DFT results

formula & symmetry & system & functional & remark & bulk modulus [GPa] & experimental value \\
\hline
SnSi₅ & P3m1, trigonal & - & PBEsol & - & 79 & - \\
MgZnTe2 & R3m & - & MACE-MPA-0 (machine-learned potential) & - & 40 & - \\
TiTaCo₃Al₃ & P4̄m2, tetragonal & - & PET-OMat-S (machine-learned potential) & - & 148 & - \\
TiNb₂N₃ & C2/m, monoclinic & - & SevenNet-l3i5 (machine-learned potential) & - & 266 & - \\
ZrMoN₂ & P3m1, trigonal & - & PET-OMAD-S (machine-learned potential) & - & 281 & - \\
Fe₂Pt₃Ni₃ & Pmmm, orthorhombic & - & EAM (force field) & - & 194 & - \\
CdHgS₂ & P4̄m2, tetragonal & - & PBE & - & 51 & - \\
LiCrTiO₄ & Imma, orthorhombic & - & rigid-ion Morse (force field) & - & 144 & - \\
3R-LiTiS₂ & R3̄m, rhombohedral & - & PET-OMat-S (machine-learned potential) & - & 63 & - \\
Sn₂GeSi₅ & Cm, monoclinic & - & LDA & - & 77 & - \\
Mo₃TlN & Pm3̄m, cubic & - & PET-OMat-S (machine-learned potential) & - & 222 & - \\
Ge₂S₃Se & P3m1, trigonal & - & r2SCAN+D3(BJ) & doubtful: the cell is unstable against strain in DFT & 42 & - \\
HfScTi₂Si₄ & Pm, monoclinic & - & PET-OMAD-S (machine-learned potential) & - & 134 & - \\
Y₃GaN₄ & R3̄m, rhombohedral & - & PBEsol & - & 177 & - \\
CuSe & F4̄3m, cubic & - & PBEsol & - & 81 & - \\
ZrSSe & P3m1, trigonal & - & PBE+D3(BJ) & - & 38 & - \\
MgZn₂Te₃ & P3m1, trigonal & - & r2SCAN & - & 45 & - \\
NaKTaNbO₆ & R3, rhombohedral & - & LDA & - & 139 & - \\
TaNbSb2 & P1 & P1 order & PET-OMat-S+D3(BJ) (machine-learned potential) & - & 143 & - \\
Al₄P₂AsSb & R3m, rhombohedral & - & MACE-MPA-0+D3(BJ) (machine-learned potential) & - & 86 & - \\
InFeO₃ & Pm3̄m, cubic & - & PET-OMat-S (machine-learned potential) & - & 135 & - \\
MnFe₂Ni₉ & P4/mmm, tetragonal & - & PET-OMat-S (machine-learned potential) & - & 168 & - \\
3C-SiC & F-43m & - & PBEsol & - & 223 & bulk modulus = 225 GPa (zinc blende (3C, beta), quoted earlier experiment) \\
bcc Nb & - & - & PBEsol & - & 180 & bulk modulus = 169 GPa (bcc) \\